Calculated properties

Crystal, Space group, Case, Functional, Remark, Result, measured
ordered LiSnBr0.5Cl2.5, "P1, no. 1", -, HSEsol, -, transverse elastic wave velocity in the polycrystal 1.409 km s⁻¹; Debye characteristic temperature from elastic data 160.0 K, -
Te4As3PI4, "P3m1, no. 156", -, r2SCAN+rVV10, doubtful: it includes the strain energy of another functional's geometry, formation enthalpy -0.2 eV per atom, -
MoRu3Al2, "P4/mmm, no. 123", -, DFT (PBEsol), -, lowest zone-centre optic mode frequency (negative when imaginary) 121.2 1/cm, -
SrAuCuGe2, "I-4m2, no. 119", -, HSE06 hybrid DFT, without LO-TO splitting, ω_max(Γ) 222 1/cm, -
CuAlI4, "I-4, no. 82", -, Hartree-Fock, -, maximum zone-centre vibrational frequency of the computational cell 349.6 1/cm, -
fluorite CdF2, Fm-3m, -1.5% uniaxial strain along [111], GW (G0W0 from HSE06), -, calculated Eg (direct) 7.187 eV, unstrained CdF2 (Fm-3m): smallest direct gap 8.7 eV
CsRhSe2, "R-3m, no. 166", -, DFT (PBEsol), -, C13 36.80 GPa; C33 77.65 GPa; C44 31.91 GPa; Poisson's ratio from the Hill-averaged bulk and shear moduli 0.274; longitudinal sound velocity vl (polycrystalline) 3.899 km s⁻¹; transverse elastic wave velocity in the polycrystal 2.176 km s⁻¹, -
IrRhSn4, "P4/mmm, no. 123", -, DFT (PBEsol), without LO-TO splitting, ω_max(Γ) 179 1/cm, -
PdPtSn2S8, "P-1, no. 2", "+3.6% biaxial strain parallel to (100), zero out-of-plane strain", HSE06+D3(BJ), -, calculated Eg (direct) 1.545 eV; energy difference ΔE with respect to the unstrained lattice 32.52 meV atom⁻¹; direction-averaged in-plane stress σip (positive for tension) 6.872 GPa, -
ZrPtSe2Te2, "P3m1, no. 156", -, r2SCAN+D3(BJ), -, lattice constant a 3.869 Å; c 11.90 Å; mass per unit volume 7.527 g/cc; average distance from each atom to its closest neighbor 2.678 Å; minimum distance from Se to its nearest neighbors 2.573 Å; longest Se bond length in the first coordination shell 2.694 Å, -
K2CdGeS4, "C2, no. 5", lattice parameters set to K2CdSnS4 values, PET-OMAD-S+D3(BJ) (machine-learned potential), -, lowest zone-centre optic mode frequency (negative when imaginary) 48.70 1/cm, -
YNi2Si2, "I4/mmm, no. 139", biaxially strained by +1% in the (110) plane, DFT (PBEsol), -, lowest zone-centre optic mode frequency (negative when imaginary) 135.2 1/cm, -